DFT results

tetragonal BaSrBe4P4 in P4/mmm (temperature: 300) was studied in Boltzmann equation in PET-OMAD (on a structure that the potential relaxed and DFT didn't), where its orientationally averaged κph at T = 300 K from the BTE with MLIP force constants equals 4.50 W/m-K, its κL along the highest-κL direction (BTE, MLIP, 300 K) equals 5.90 W/m-K, its κL,avg (300 K, isotopically pure, BTE, MLIP) equals 4.50 W/m-K, its phonon ⟨Γ/ω⟩ at 300 K (MLIP, BTE) equals 2.6 % and its thermal-conductivity-weighted median phonon mean free path at 300 K from the BTE with a machine-learning interatomic potential equals 5.7 nm.
hexagonal Li3WO3N in P6_3mc (temperature: 300) was studied in Boltzmann equation in PET-MAD, on a structure that the potential relaxed and DFT didn't, where its orientationally averaged κph at T = 300 K from the BTE with MLIP force constants equals 12.39 W/m-K, its κL along the highest-κL direction (BTE, MLIP, 300 K) equals 16.15 W/m-K, its lattice contribution to the thermal conductivity at 300 K, minimized over direction (Boltzmann equation, ML interatomic potential) equals 10.52 W/m-K, its anisotropy factor κ_lat(max)/κ_lat(min) at T = 300 K from the BTE with MLIP force constants equals 1.54, its κL,avg (300 K, isotopically pure, BTE, MLIP) equals 12.70 W/m-K and its phonon ⟨Γ/ω⟩ at 300 K (MLIP, BTE) equals 1.5 %.
FePS in P21/c (temperature: 300, grain: 50) was studied in Boltzmann equation in PET-OMat (on a structure that the potential relaxed and DFT didn't), where its orientationally averaged κph at T = 300 K from the BTE with MLIP force constants equals 55.70 W/m-K, its κL along the highest-κL direction (BTE, MLIP, 300 K) equals 61.60 W/m-K, its lattice contribution to the thermal conductivity at 300 K, minimized over direction (Boltzmann equation, ML interatomic potential) equals 49.3 W/m-K, its anisotropy factor κ_lat(max)/κ_lat(min) at T = 300 K from the BTE with MLIP force constants equals 1.25, its κL,avg (300 K, isotopically pure, BTE, MLIP) equals 58.10 W/m-K and its phonon ⟨Γ/ω⟩ at 300 K (MLIP, BTE) equals 0.1 %.
Within Boltzmann equation in PET-OMAD (on a structure that the potential relaxed and DFT didn't), GaSi2As in I-42d (temperature: 300) is found to have an orientationally averaged κph at T = 300 K from the BTE with MLIP force constants of 42.30 W/m-K, a κL along the highest-κL direction (BTE, MLIP, 300 K) of 44.90 W/m-K, a lattice contribution to the thermal conductivity at 300 K, minimized over direction (Boltzmann equation, ML interatomic potential) of 37.1 W/m-K, an anisotropy factor κ_lat(max)/κ_lat(min) at T = 300 K from the BTE with MLIP force constants of 1.21, a κL,avg (300 K, isotopically pure, BTE, MLIP) of 43.80 W/m-K and a phonon ⟨Γ/ω⟩ at 300 K (MLIP, BTE) of 0.3 %.
orthorhombic YbCl2 in Pnnm (temperature: 300) was studied in Boltzmann equation in PET-OMat, on a structure that the potential relaxed and DFT didn't, where its orientationally averaged κph at T = 300 K from the BTE with MLIP force constants equals 1.39 W/m-K, its κL along the highest-κL direction (BTE, MLIP, 300 K) equals 1.89 W/m-K, its lattice contribution to the thermal conductivity at 300 K, minimized over direction (Boltzmann equation, ML interatomic potential) equals 1.03 W/m-K, its anisotropy factor κ_lat(max)/κ_lat(min) at T = 300 K from the BTE with MLIP force constants equals 1.83, its κL,avg (300 K, isotopically pure, BTE, MLIP) equals 1.40 W/m-K and its phonon ⟨Γ/ω⟩ at 300 K (MLIP, BTE) equals 5.6 %.
hexagonal La2Mg3P4 in P6_3/mmc (temperature: 300) was studied in Boltzmann equation in PET-MAD, on a structure that the potential relaxed and DFT didn't, where its orientationally averaged κph at T = 300 K from the BTE with MLIP force constants equals 4.34 W/m-K, its κL along the highest-κL direction (BTE, MLIP, 300 K) equals 5.18 W/m-K, its lattice contribution to the thermal conductivity at 300 K, minimized over direction (Boltzmann equation, ML interatomic potential) equals 2.67 W/m-K, its anisotropy factor κ_lat(max)/κ_lat(min) at T = 300 K from the BTE with MLIP force constants equals 1.94, its κL,avg (300 K, isotopically pure, BTE, MLIP) equals 4.42 W/m-K and its phonon ⟨Γ/ω⟩ at 300 K (MLIP, BTE) equals 1.8 %.
CsZnAs in P4/nmm (temperature: 300) was studied in Boltzmann equation in PET-MAD, on a structure that the potential relaxed and DFT didn't, where its orientationally averaged κph at T = 300 K from the BTE with MLIP force constants equals 1.37 W/m-K, its κL along the highest-κL direction (BTE, MLIP, 300 K) equals 1.63 W/m-K, its lattice contribution to the thermal conductivity at 300 K, minimized over direction (Boltzmann equation, ML interatomic potential) equals 0.85 W/m-K, its anisotropy factor κ_lat(max)/κ_lat(min) at T = 300 K from the BTE with MLIP force constants equals 1.92, its κL,avg (300 K, isotopically pure, BTE, MLIP) equals 1.37 W/m-K and its phonon ⟨Γ/ω⟩ at 300 K (MLIP, BTE) equals 3.9 %.
Within Boltzmann equation in PET-MAD, on a structure that the potential relaxed and DFT didn't, cubic ZrIrSb in F-43m (temperature: 300) is found to have an orientationally averaged κph at T = 300 K from the BTE with MLIP force constants of 14.64 W/m-K, a κL along the highest-κL direction (BTE, MLIP, 300 K) of 14.64 W/m-K, a lattice contribution to the thermal conductivity at 300 K, minimized over direction (Boltzmann equation, ML interatomic potential) of 14.64 W/m-K, an anisotropy factor κ_lat(max)/κ_lat(min) at T = 300 K from the BTE with MLIP force constants of 1.00, a κL,avg (300 K, isotopically pure, BTE, MLIP) of 14.98 W/m-K and a phonon ⟨Γ/ω⟩ at 300 K (MLIP, BTE) of 0.4 %. In experiments on it, the thermal conductivity is 9.3 W/(m K) (polycrystal, 97% dense, 300 K, laser flash).
Within Boltzmann equation in PET-MAD, on a structure that the potential relaxed and DFT didn't, xenotime-type LuPO4 (temperature: 300) is found to have an orientationally averaged κph at T = 300 K from the BTE with MLIP force constants of 12.55 W/m-K, a κL along the highest-κL direction (BTE, MLIP, 300 K) of 16.63 W/m-K, a lattice contribution to the thermal conductivity at 300 K, minimized over direction (Boltzmann equation, ML interatomic potential) of 10.51 W/m-K, an anisotropy factor κ_lat(max)/κ_lat(min) at T = 300 K from the BTE with MLIP force constants of 1.58, a κL,avg (300 K, isotopically pure, BTE, MLIP) of 12.56 W/m-K and a phonon ⟨Γ/ω⟩ at 300 K (MLIP, BTE) of 1.3 %. When it is measured, the thermal conductivity is 11.97 W/(m K) (polycrystal, 98% dense, 293 K, from thermal diffusivity and specific heat).
Within Boltzmann equation in PET-MAD, on a structure that the potential relaxed and DFT didn't, Na2SrCdSb2 in Pmc21 (temperature: 300) is found to have an orientationally averaged κph at T = 300 K from the BTE with MLIP force constants of 0.65 W/m-K, a κL along the highest-κL direction (BTE, MLIP, 300 K) of 0.84 W/m-K, a lattice contribution to the thermal conductivity at 300 K, minimized over direction (Boltzmann equation, ML interatomic potential) of 0.44 W/m-K, an anisotropy factor κ_lat(max)/κ_lat(min) at T = 300 K from the BTE with MLIP force constants of 1.91, a κL,avg (300 K, isotopically pure, BTE, MLIP) of 0.65 W/m-K and a phonon ⟨Γ/ω⟩ at 300 K (MLIP, BTE) of 3.8 %.
Within Boltzmann equation in PET-MAD, on a structure that the potential relaxed and DFT didn't, tetragonal LiCu2VS4 in P-42m (temperature: 300) is found to have an orientationally averaged κph at T = 300 K from the BTE with MLIP force constants of 5.34 W/m-K, a κL along the highest-κL direction (BTE, MLIP, 300 K) of 7.13 W/m-K, a lattice contribution to the thermal conductivity at 300 K, minimized over direction (Boltzmann equation, ML interatomic potential) of 1.76 W/m-K, an anisotropy factor κ_lat(max)/κ_lat(min) at T = 300 K from the BTE with MLIP force constants of 4.04, a κL,avg (300 K, isotopically pure, BTE, MLIP) of 5.38 W/m-K and a phonon ⟨Γ/ω⟩ at 300 K (MLIP, BTE) of 2.8 %.
monoclinic Tl2Cu2Sn3Se8 in C2/m (temperature: 300) was studied in Boltzmann equation in PET-MAD, on a structure that the potential relaxed and DFT didn't, where its orientationally averaged κph at T = 300 K from the BTE with MLIP force constants equals 0.62 W/m-K, its κL along the highest-κL direction (BTE, MLIP, 300 K) equals 0.92 W/m-K, its lattice contribution to the thermal conductivity at 300 K, minimized over direction (Boltzmann equation, ML interatomic potential) equals 0.21 W/m-K, its anisotropy factor κ_lat(max)/κ_lat(min) at T = 300 K from the BTE with MLIP force constants equals 4.32, its κL,avg (300 K, isotopically pure, BTE, MLIP) equals 0.63 W/m-K and its phonon ⟨Γ/ω⟩ at 300 K (MLIP, BTE) equals 4.3 %.